Calculations on Pd4Se3S5 (R3) (-1.6% biaxial strain in the (0001) plane) with DFT-PBEsol yield a volume per atom of 17.5 A^3/atom. With DFT-PBEsol, we obtain for ordered GaP0.5As0.5 (P3m1, trigonal) ((0001) biaxial strain, ε = +1.6%) a volume per atom of 21.9 A^3/atom. Calculations on Sc3PbC (Pm-3m, cubic) with RPBE yield a volume per atom of 19.6 A^3/atom. With MACE-MPA-0+D3(BJ) (machine-learned potential), we obtain for hexagonal Na3P (P63/mmc) a volume per atom of 22.2 A^3/atom. In the lab, it shows a volume of 23.32 Å³/atom (165 K, diffraction). Calculations on yttrium (Fm-3m, cubic) (at 6 gigapascals) with MEAM (force field) yield a volume per atom of 30.0 A^3/atom. Experimentally, Y (P63/mmc) at ambient pressure has a volume of 33.01 Å³/atom (diffraction). With MACE-MPA-0 (machine-learned potential), we obtain for ZrNb3Al2C2 (P3m1) (at 1.5 GPa) a volume per atom of 15.2 A^3/atom. Calculations on CaSc2ZrO6 (P21/c) with MACE-MPA-0 (machine-learned potential) yield a volume per atom of 13.1 A^3/atom. With PBE+U, we obtain for Li3CoB3O7 (P-1, triclinic) a volume per atom of 9.8 A^3/atom. Calculations on CoPtPdZn (Pmm2, orthorhombic) with SevenNet-l3i5 (machine-learned potential) yield a volume per atom of 14.3 A^3/atom. Calculations on Cd2SSe (P4/mmm) (+1.6% uniaxial strain along [001]) with PBEsol+SOC yield a volume per atom of 21.1 A^3/atom. Calculations on Ag2CuAl (P3m1, trigonal) (-0.8% [11-20] uniaxial strain) with EAM (force field) yield a volume per atom of 15.8 A^3/atom. Calculations on Ga3AsP2O12 (C2, monoclinic) ((001) biaxial strain, ε = +0.8%) with DFT-PBEsol yield a volume per atom of 13.4 A^3/atom. With optB88-vdW, we obtain for SnReTe4 (P-6m2, hexagonal) a volume per atom of 30.4 A^3/atom. With DFT-PBE, we obtain for TiMo (Pm-3m, cubic) a volume per atom of 15.8 A^3/atom. With EAM (force field), we obtain for Co9PtNi2 (P4/mmm) (+4.5% biaxial strain in the (001) plane) a volume per atom of 11.5 A^3/atom. Calculations on Janus SnSSe ((0001) biaxial strain, ε = +0.5%) with PBE+D3(BJ) yield a volume per atom of 24.2 A^3/atom.